compound, symmetry, case, method, remark, result, experiment
K₄HCl₂Br, P2/m, -, HSE06 hybrid DFT, -, calculated smallest valence-to-conduction band gap at the same k-point 5.039 eV, -
HfPtS2Se2, C2/m, -, vdW-DF-cx, doubtful: the gap is so narrow that the bands may be crossed or inverted, calculated smallest valence-to-conduction band gap at the same k-point 0.517 eV, -
barium carbide, C2/c, using the SrC₂ cell parameters, DFT-LDA, -, calculated smallest valence-to-conduction band gap at the same k-point 1.016 eV, -
Ag₂Ga₂SSe₃, C2, (001) in-plane biaxial strain of +0.8%, DD-r2SCANH, -, calculated smallest valence-to-conduction band gap at the same k-point 1.767 eV, -
lanthanum tungsten nitride, Pmc2₁, using the YWN₃ cell parameters, HISS, -, calculated smallest valence-to-conduction band gap at the same k-point 3.179 eV, unstrained LaWN3 (R3c): smallest direct gap = 2.2 eV (powder)
silica, Pna2₁, -, SCAN, -, calculated smallest valence-to-conduction band gap at the same k-point 6.379 eV, "SiO2 (P42/mnm): optical gap = 8.75 eV (single crystal, 290 K, optical absorption threshold)"
Cd₃SSeTe, P3m1, -, HSE06 hybrid DFT, -, calculated smallest valence-to-conduction band gap at the same k-point 0.901 eV, -
Ga₈TeSe₇, P3m1, "+1.5% strain along the [112̄0] axis, no transverse cell relaxation", PBEsol+D3, -, calculated smallest valence-to-conduction band gap at the same k-point 0.533 eV, -
Sc₂Se₂O₆ClF, Pm, -, HSEsol, -, calculated smallest valence-to-conduction band gap at the same k-point 5.659 eV, -
SnSiO4, Cmmm, at 5 GPa, r2SCAN meta-GGA, -, calculated smallest valence-to-conduction band gap at the same k-point 3.231 eV, -
N₂S₃O₂, C2/c, 6 GPa, HSE06+D3(BJ), -, calculated smallest valence-to-conduction band gap at the same k-point 1.917 eV, -
Ca2MgPAs, Cmc21, -, HSE06 hybrid DFT, -, calculated smallest valence-to-conduction band gap at the same k-point 2.269 eV, -
Al₂BP₃, P3m1, 1.5 GPa, rSCAN, -, calculated smallest valence-to-conduction band gap at the same k-point 1.581 eV, -
zinc-blende BeS, F-43m, -, DD-RSH-CAM, -, calculated smallest valence-to-conduction band gap at the same k-point 7.456 eV, -
BeZn₃Te₄, P4̄m2, (100) in-plane biaxial strain of +1.2%, DFT (PBEsol), -, calculated smallest valence-to-conduction band gap at the same k-point 1.497 eV, -
barium titanium sulfide, R3̄c, using the BaHfS₃ cell parameters, r2SCANh, -, calculated smallest valence-to-conduction band gap at the same k-point 0.846 eV, "unstrained BaTiS3 (hexagonal, P63cm): band gap = 0.3 eV (approximate value)"
In₂GaN₃, P3m1, -, r2SCAN+SOC, -, calculated smallest valence-to-conduction band gap at the same k-point 0.252 eV, -
Ba₂HfS₄, I4/mmm, -, GLLB-SC, -, calculated smallest valence-to-conduction band gap at the same k-point 2.157 eV, -
K₂Mg₂Si₂O₇, P3̄1m, -, PBE0, -, calculated smallest valence-to-conduction band gap at the same k-point 7.814 eV, -
Al₂Ga₂PAs₃, Pmm2, -, DSH, -, calculated smallest valence-to-conduction band gap at the same k-point 2.177 eV, -
MgZn₃Te₄, P4̄3m, "+3% (110) biaxial strain, out-of-plane dimension fixed", DD-RSH-CAM, -, calculated smallest valence-to-conduction band gap at the same k-point 2.322 eV, "unstrained MgZn3Te4 (alloy, F-43m): band gap = 2.4 eV (UV-vis-NIR transmittance)"
BaSr2MgSi2O8, P-3m1, -, CAM-B3LYP, -, calculated smallest valence-to-conduction band gap at the same k-point 10.09 eV, -
Pb₃CdSe₄, C2/m, -, DFT-LDA, -, calculated smallest valence-to-conduction band gap at the same k-point 0.734 eV, -
Pb₄S₂SeTe, P4mm, -, HSE06 hybrid DFT, -, calculated smallest valence-to-conduction band gap at the same k-point 0.924 eV; mh* (harmonic average over directions) 0.313 mₑ, -